Simulation summary

wurtzite InP in P63mc, +1.2% uniaxial strain along [0001]; Vashishta (force field); volume: 26.0 Å³ per atom [measured: unstrained InP (F-43m): volume 25.41 Å³/atom (diffraction)]
ordered Sc$_{0.25}$Ga$_{0.75}$N in Pm-3m, no. 221, biaxially strained by +1.5% in the (110) plane; PBE; lowest optical phonon at the zone centre (negative if imaginary): 119.0 cm⁻¹
Ti$_{3}$O$_{5}$ in C2/m, no. 12, biaxially strained by +1% in the (100) plane; GFN1-xTB (tight binding); density of states within about 0.4 eV of the Fermi level: 0.883 states/eV per atom; energy relative to the unstrained cell: 1.797 meV/atom; mean in-plane stress, positive in tension: 2.086 GPa
IrCu$_{5}$Al$_{6}$ in Pmmm, no. 47; MACE-MPA-0 (machine-learned potential); bulk modulus: 138 GPa